Computed values

With r²SCAN, we obtain for Cs4CaF6 (R-3c) an energy of formation of -3.24 eV per atom.

Calculations on BaSrCaO3 (P3m1) with r2SCAN+rVV10 yield an energy of formation of -2.99 eV per atom.

With r2SCAN+rVV10, we obtain for LiTeI (P4_1) an energy of formation of -0.81 eV per atom.

With r2SCAN+rVV10, we obtain for PdHBr (P3m1) an energy of formation of -0.10 eV per atom.

Calculations on Li2IrSb (F-43m) with r2SCAN+rVV10 yield an energy of formation of -0.46 eV per atom.

Calculations on FeB-type YPt (Pnma) with r²SCAN yield an energy of formation of -1.35 eV per atom. Experimentally, it has a formation enthalpy of -208 kJ/mol (powder, direct synthesis calorimetry at 1473 K).

With r2SCAN+rVV10, we obtain for Rb2PbSnBr6 (Fm-3m) an energy of formation of -1.32 eV per atom.

Calculations on Li2NiAl3 (P4/mmm) with GGA-PBE yield an energy of formation of -0.28 eV per atom.

With r2SCAN+rVV10, we obtain for CsNa2P (Fm-3m) an energy of formation of -0.32 eV per atom.

Calculations on TaS3 (P21/m) with vdW-DF3-opt2 yield an energy of formation of -0.89 eV per atom.

With r²SCAN, we obtain for RbNa2AlH6 (R3m) an energy of formation of -0.27 eV per atom.

With r²SCAN, we obtain for Sr3Cu2(CN2)N2 (C2) an energy of formation of -0.68 eV per atom.